DFT results

We ran PBE+U on LaNaO6Zr2 [P4/mmm] and found that its volume is 14 Å³/atom.

We ran SevenNet-l3i5 (machine-learned potential) on α-lead fluoride [Pnma] and found that its volume is 17 Å³/atom. Measurements on it find a volume of 15.91 Å³/atom (diffraction).

When FeMnNiPt [Pmmm] (uniaxial strain ε = +3% along [001]) is calculated with MACE-MPA-0 (machine-learned potential), the volume is 13 Å³/atom.

When HfO6Ti5 [P-6] is calculated with PBEsol, the volume is 10 Å³/atom.

We ran PBE on Al4Ni3 [C2/m] and found that its volume is 14 Å³/atom.

We ran PET-OMat-S (machine-learned potential) on germanium monosulfide [R3m] and found that its volume is 21 Å³/atom. In the lab, GeS (Pnma) shows a volume of 20.48 Å³/atom (diffraction).

We ran PET-OMat-S (machine-learned potential) on AsBa3O8P [R3m] (uniaxial strain ε = +4.5% along [0001]) and found that its volume is 16 Å³/atom.

When ordered In0.5GaAl0.5O3 [R3] is calculated with PBEsol, the volume is 10 Å³/atom.

We ran PBEsol on ruthenium dioxide [P4_2/mnm] (uniaxial strain ε = -0.5% along [001]) and found that its volume is 10 Å³/atom. When unstrained RuO2 (P42/mnm) is measured, the volume is 10.45 Å³/atom (diffraction).

When InLaPt [P-62m] is calculated with MACE-MPA-0 (machine-learned potential), the volume is 24 Å³/atom.

We ran PET-OMAD-S (machine-learned potential) on ZnNiPCl [I-4m2] (at 3 GPa) and found that its volume is 16 Å³/atom.

When TiGe [R-3m] is calculated with rev-vdW-DF2, the volume is 19 Å³/atom.

When cubic double perovskite GaO6SbSr2 (biaxially strained by +1% in the (110) plane) is calculated with PBEsol, the volume is 12 Å³/atom.

We ran GFN1-xTB (tight binding) on AlAs6B5 [Amm2] and found that its volume is 17 Å³/atom.

When potassium hexafluorosilicate [Fm-3m] (biaxially strained by -1% in the (111) plane) is calculated with LDA, the volume is 13 Å³/atom. When unstrained K2SiF6 (Fm-3m) is measured, the volume is 14.99 Å³/atom (diffraction).

When alpha-bismuth ferrite (uniaxial strain ε = +2% along [0001]) is calculated with MACE-MPA-0 (machine-learned potential) (remark: not the ground state), the volume is 13 Å³/atom. Experiment gives unstrained BiFeO3 (R3c) a volume of 12.48 Å³/atom (diffraction).

When sigma-Ta2Al [P42/mnm] (at 7.5 GPa) is calculated with PET-OMAD-S (machine-learned potential), the volume is 16 Å³/atom.

We ran MACE-MPA-0+D3(BJ) (machine-learned potential) on MgZnBr4 [P2/m] and found that its volume is 25 Å³/atom.

We ran PBEsol on 27R-silicon carbide [R3m] (biaxially strained by -1% in the (0001) plane) and found that its volume is 10 Å³/atom. Measurements on unstrained SiC (27-layer polytype, R3m) find a volume of 10.34 Å³/atom (diffraction).

We ran r2SCAN on KMgNiO6I [P312] (+2.4% biaxial strain in the (0001) plane) and found that its volume is 16 Å³/atom.

We ran PBEsol on AlGaO3 [R-3] and found that its volume is 9 Å³/atom.

We ran PBE on full-Heusler GeLiPd2 and found that its volume is 14 Å³/atom.

We ran MACE-MPA-0 (machine-learned potential) on Ge2Si3C3Sn2 [R3m] and found that its volume is 17 Å³/atom.

When ordered ZrSn0.5Si0.5O4 [I-4m2] (biaxially strained by +2% in the (001) plane) is calculated with CHGNet 0.3.0+D3(BJ) (machine-learned potential), the volume is 13 Å³/atom.

We ran PBEsol on Ag9AuIn2 [P4/mmm] (biaxially strained by -1.2% in the (100) plane) and found that its volume is 17 Å³/atom.

We ran AM05 on Ga3P2Sb [P3m1] and found that its volume is 23 Å³/atom.

When GeSi2 [P3m1] is calculated with PET-OMat-S (machine-learned potential), the volume is 21 Å³/atom.

When Bi2GeSnTe5 [R3m] (biaxially strained by -2.4% in the (0001) plane) is calculated with rev-vdW-DF2, the volume is 32 Å³/atom.

We ran MACE-MPA-0+D3(BJ) (machine-learned potential) on ordered In0.5Ga0.5Te [P-6m2] and found that its volume is 32 Å³/atom.

When cobalt ferrite [Fd-3m] (pressurized to 10 GPa) is calculated with PET-OMat-S (machine-learned potential), the volume is 10 Å³/atom.

When Au3O12SrV4 [P-1] is calculated with PBE+U, the volume is 11 Å³/atom.

We ran PET-OMat-S (machine-learned potential) on NiPdRu2Si8 [P2/m] and found that its volume is 15 Å³/atom.